Crystal; Space group; System; Theory; Remark; Result; experimental value
Rb2TeO2F4; I4/m; -2.25% uniaxial strain along [100], other dimensions held; DD-r²SCANH; -; "calculated smallest direct gap 8.695 eV; median energy of the optical transitions 19.07 eV"; -
enargite-type copper selenophosphate; -; uniaxially strained by +3% along [100], zero transverse strain; hybrid DFT (HSE06); doubtful: the result may owe much to the strain of another method's geometry; calculated smallest direct gap 1.054 eV; unstrained Cu3PSe4 (Pmn21): band gap = 1.4 eV (powder, 295 K, diffuse reflectance)
monoclinic potassium tetrachlorozincate; C2/m, No. 12; -; DD-RSH-CAM; -; calculated smallest direct gap 7.549 eV; -
trigonal La₂CCl₂; P3̄m1, No. 164; cell parameters taken from Gd₂CCl₂; HSE06+D3(BJ); -; "calculated smallest direct gap 0.849 eV; hole mass (harmonic mean over directions) 0.928 m_e"; -
orthorhombic LuGaO₃; Imma, No. 74; -; DFT (r2SCAN); -; calculated smallest direct gap 4.367 eV; -
triclinic C₆H₁₀Cl₄N₄Sn; P1̄, No. 2; P = 4 GPa; DD-r²SCANH; -; calculated smallest direct gap 3.247 eV; -
tetragonal KMg₄As₃; P4/mmm, No. 123; -; GW (G₀W₀@HSE06); -; calculated smallest direct gap 2.344 eV; -
C12H12O4; C2/m; -; rVV10; -; calculated smallest direct gap 4.248 eV; -
orthorhombic TeSeO₄; Ima2, No. 46; -1.5% isotropic strain within the (100) plane; DFT-PBEsol; -; calculated smallest direct gap 2.777 eV; -
trigonal PbCdSnTe₃; P3m1, No. 156; +3.6% isotropic strain within the (0001) plane; hybrid DFT (HSE06); -; calculated smallest direct gap 0.871 eV; -
HfZr2S4Se2; P-3m1; -; DFT (r2SCAN); -; calculated smallest direct gap 1.547 eV; -
orthorhombic Ag₂ZnBr₄; Aem2, No. 39; cell parameters taken from Ag₂ZnCl₄; DFT (r2SCAN); -; calculated smallest direct gap 1.716 eV; -
monoclinic XeC₂O₄F₂; C2/m, No. 12; -1.5% isotropic strain within the (100) plane; HSE12; -; calculated smallest direct gap 5.399 eV; -
cubic CsPbBr3; Pm-3m; -; TASK; -; calculated smallest direct gap 2.765 eV; -
monoclinic In₃Al₂Sb₃As₂; Cm, No. 8; P = 1.5 GPa; hybrid DFT (HSE06); -; calculated smallest direct gap 0.961 eV; -
monoclinic Sn₂Ge₂SeTe₃; Pm, No. 6; uniaxially strained by +1.6% along [010], zero transverse strain; rev-vdW-DF2; -; calculated smallest direct gap 0.400 eV; -
Hf3SnO8; P-4m2; -; SCAN; -; calculated smallest direct gap 3.205 eV; -
K4Au2PBi; Amm2; -2% uniaxial strain along [100]; LAK; -; calculated smallest direct gap 1.347 eV; -
trigonal Rb₂PtC₆N₆; P3̄1m, No. 162; cell parameters taken from K₂PtC₆N₆; GW (G₀W₀@HSE06); -; calculated smallest direct gap 9.787 eV; -
tetragonal Li₂MgSiS₄; I4̄, No. 82; -; mBEEF; -; calculated smallest direct gap 4.523 eV; -
monoclinic LiC₂O₂; C2/m, No. 12; -; GW (G₀W₀@r²SCAN); -; calculated smallest direct gap 5.477 eV; -
WSBr2I2; P1; -; M05-2X; -; calculated smallest direct gap 4.090 eV; -
tetragonal SnGeO₄; I4̄, No. 82; -; hybrid DFT (HSE06); -; "calculated smallest direct gap 4.954 eV; shear modulus (Hill average) 12.38 GPa; Young's modulus (Hill average) 31.00 GPa; elastic constant C11 47.65 GPa; elastic constant C12 -2.67 GPa; elastic constant C13 16.50 GPa"; -
rhombohedral In₅GaAlP₇; R3m, No. 160; -; DFT (r2SCAN); -; calculated smallest direct gap 1.024 eV; -